Simulation summary

crystal & symmetry & case & functional & remark & top optical phonon [cm-1] & experiment \\
\hline
SrYAl4 & F-43m & +0.5% biaxial strain in the (110) plane & HSE06 & without LO-TO splitting & 339 & - \\
LiGaSTe & I212121 & - & PET-OMAD-S (machine-learned potential) & without LO-TO splitting & 347 & - \\
CsPbInCl6 & P312 & -0.8% uniaxial strain along [11-20] & r²SCAN & without LO-TO splitting & 262 & - \\
TaCo5 & Cmmm & - & PBEsol & without LO-TO splitting & 284 & - \\
ZrSi4C5 & #156 & - & GFN1-xTB (tight binding) & without LO-TO splitting & 830 & - \\
SrSbAsO6 & #149 & - & PBEsol & without LO-TO splitting & 680 & - \\
BaCaCdTe3 & #63 & - & r²SCAN & without LO-TO splitting & 184 & - \\
AgIn2BiI6 & R3 & - & HISS & without LO-TO splitting & 122 & - \\
wurtzite InN & - & applied [1-100]–[0001] shear of +3% & rev-vdW-DF2 & without LO-TO splitting & 559 & InN (F-43m): highest zone-centre phonon = 457 cm⁻¹ (film, Raman scattering) \\
SO2 & #26 & - & rVV10 & without LO-TO splitting & 1168 & SO2 (Aea2): highest zone-centre phonon = 1322 cm⁻¹ (infrared absorption) \\
CoPd8 & #139 & - & PET-OMat-S (machine-learned potential) & without LO-TO splitting & 201 & - \\
NiAs-type IrSb & - & - & r²SCAN & without LO-TO splitting & 181 & - \\
Ca4ZnO5 & #79 & applied [001]–[110] shear of +3.6% & rigid-ion Morse (force field) & without LO-TO splitting & 564 & - \\
Zr2Ni2Sn & #65 & - & r²SCAN & without LO-TO splitting & 251 & - \\
Pb4GeSe2Te3 & #160 & - & GFN1-xTB (tight binding) & without LO-TO splitting & 186 & - \\
FeBiTe & #14 & - & PET-OMat-S (machine-learned potential) & doubtful: the cells may differ in a second way, such as a distortion that only some of them made, so their differences needn't come from the stated change; without LO-TO splitting & 265 & - \\
TaRuIrCo & #47 & - & PBEsol & without LO-TO splitting & 213 & - \\
Ti3Zn2Ga & #123 & -1.5% (001) biaxial strain & HISS & without LO-TO splitting & 263 & - \\
AgGaSe2 & #115 & uniaxial strain ∥ [110]: +2.4% & PBEsol & without LO-TO splitting & 256 & unstrained AgGaSe2 (I-42d): highest zone-centre phonon = 254.8 cm⁻¹ (Raman scattering) \\
ZrAlSe & #129 & - & SevenNet-0 (machine-learned potential) & without LO-TO splitting & 368 & - \\
Sr2AuCuAs2 & #187 & - & HSE06 & without LO-TO splitting & 177 & - \\
FrBa2F5 & #139 & - & HSE06 & without LO-TO splitting & 321 & - \\
Ga2TeS & #160 & - & PET-OMat-S+D3(BJ) (machine-learned potential) & without LO-TO splitting & 303 & - \\
InAlPAs & #25 & ε = +1.5% along [001], all other strain components zero & GFN1-xTB (tight binding) & without LO-TO splitting & 383 & - \\
Ga2In2TeS3Se2 & P1 & - & PBEsol & without LO-TO splitting & 371 & - \\
Sc4AsSb2Bi & #10 & -2.4% (001) biaxial strain & PET-OMAD-S (machine-learned potential) & without LO-TO splitting & 266 & - \\
GeBiSe3 & #148 & constrained to the SiBiSe3 lattice & rVV10 & without LO-TO splitting & 294 & - \\
WAg5 & R32 & - & SOGGA & without LO-TO splitting & 190 & - \\
GeSi4 & #119 & at p = 1 GPa & Tersoff (force field) & without LO-TO splitting & 531 & - \\
AgI3 & #166 & - & GFN1-xTB (tight binding) & without LO-TO splitting & 192 & - \\
Sr2Ca2Bi2S & #139 & - & PBEsol & without LO-TO splitting & 395 & - \\
ZrTiW4Mo6 & #12 & constrained to the ZrTiV4Mo6 lattice & r²SCAN & without LO-TO splitting & 318 & - \\